| Formula | Space group | Case | measured | Method | Remark | Result |
|---|---|---|---|---|---|---|
| yttrium scandium indium nitride YScInN$_{3}$ | #44 | (010)-oriented surface, d$_{slab}$ = 9.5 Å | - | GGA-PBE | - | electron affinity 2.61 eV |
| CrSi2-type NbGe$_{2}$(0001) surface | - | d$_{slab}$ = 6.8 Å | bulk NbGe2 (P6222): band gap 0 eV (a metal, no gap) | PBE+rVV10L | - | calculated energy band gap 0.00 eV |
| In$_{2}$TeS | - | 2D sheet | - | HSE06@PBE | doubtful | electron affinity 3.96 eV |
| ilmenite NaBiO3 | R-3 | (11-20) surface, 8.4 Å film | bulk NaBiO3 (R-3): band gap 2.53 eV | GGA-PBEsol | - | calculated energy band gap 0.95 eV |
| In$_{3}$PAsSb(11$\bar{2}$0) surface | #156 | d$_{slab}$ = 6.5 Å | - | MS2 | - | E$_{vac}$ − E$_{VBM}$ 5.01 eV |
| In$_{2}$TeSe | #160 | 2D sheet, 1L | - | PBE+D4 | - | electron effective mass m* 0.18 m_0 |
| BiMn2SbO6 | R3 | neutral Sb-on-Mn antisite (site 2 of 2), 30-atom cell | - | PBE+U | - | cell spin magnetic moment 22 μ_B; largest on-site spin moment 4.397 μ_B |
| Pd2SiGe | Pmc21 | (010) surface, 18.5 Å film | - | LDA | - | average DOS within approximately ±0.2 eV of the Fermi level 0.378 states/eV per atom |